We ran optB86b-vdW on stage-1 RbC8 and found that its V/N is 13 Å3/atom.

In experiments on HgSb4S8 (C2/c), the volume is 24.64 Å³/atom (diffraction). When livingstonite HgSb4S8 is calculated with LAK, the V/N is 29 Å3/atom.

In the lab, Fe2(SeO3)3 (P63/m) shows a volume of 14.04 Å³/atom (293 K, diffraction). When Fe2(SeO3)3 [P63/m, hexagonal] is calculated with HSE06+D3 (remark: D3 may have made this false), the V/N is 14 Å3/atom.

When NaH (Fm-3m) is measured, the volume is 14.53 Å³/atom (diffraction). We ran rVV10 on NaCl-type NaH and found that its V/N is 14 Å3/atom.

In experiments on Ca4GdO(BO3)3 (Cm), the volume is 12.49 Å³/atom (diffraction). We ran optB86b-vdW on Ca4GdO(BO3)3 [Cm, monoclinic] and found that its V/N is 12 Å3/atom.

As measured, TiNiSn (F-43m) has a volume of 17.44 Å³/atom (diffraction). We ran revPBE+D3 on half-Heusler TiNiSn [F-43m, cubic] and found that its V/N is 17 Å3/atom.

In the lab, MgTi2O5 (Cmcm) shows a volume of 11.37 Å³/atom (diffraction). We ran vdW-DF-cx on karrooite (MgTi2O5) [Cmcm, orthorhombic] and found that its V/N is 11 Å3/atom.

When La3Te4 (I-43d) is measured, the volume is 31.88 Å³/atom (diffraction). When Th3P4-type La3Te4 is calculated with revPBE+D3, the V/N is 31 Å3/atom.

As measured, LuCd4O(BO3)3 (Cm) has a volume of 11.77 Å³/atom (293 K, diffraction). We ran SCAN on LuCd4O(BO3)3 [Cm, monoclinic] and found that its V/N is 12 Å3/atom.

Experimentally, GdAgGe (P-62m) has a volume of 20.92 Å³/atom (diffraction). We ran r2SCAN+D4 on GdAgGe [P-62m] and found that its V/N is 21 Å3/atom.

When K2Zn(CN)4 (Fd-3m) is measured, the volume is 22.41 Å³/atom (diffraction). We ran SCAN on K2Zn(CN)4 [Fd-3m, cubic] and found that its V/N is 22 Å3/atom.

In experiments on SrCd2Sb2 (P-3m1), the volume is 30.04 Å³/atom (diffraction). When SrCd2Sb2 [P-3m1, trigonal] is calculated with r2SCAN-L, the V/N is 31 Å3/atom.

As measured, SrMg3SiN4 (I41/a) has a volume of 12.40 Å³/atom (293 K, diffraction). When SrMg3SiN4 [I41/a, tetragonal] is calculated with HSE06+D3, the V/N is 12 Å3/atom.

Experimentally, NaI (Fm-3m) has a volume of 33.90 Å³/atom (diffraction). We ran DFT (PBE) on NaI [Fm-3m, cubic] and found that its V/N is 35 Å3/atom.

Experiment gives Be2SiO4 (R-3) a volume of 8.75 Å³/atom (298 K, diffraction). We ran optB88-vdW on Be2SiO4 [R-3, rhombohedral] and found that its V/N is 9 Å3/atom.

When GaV4Se8 (F-43m) is measured, the volume is 20.02 Å³/atom (diffraction). When lacunar spinel GaV4Se8 [F-43m] is calculated with DFT (LDA), the V/N is 19 Å3/atom.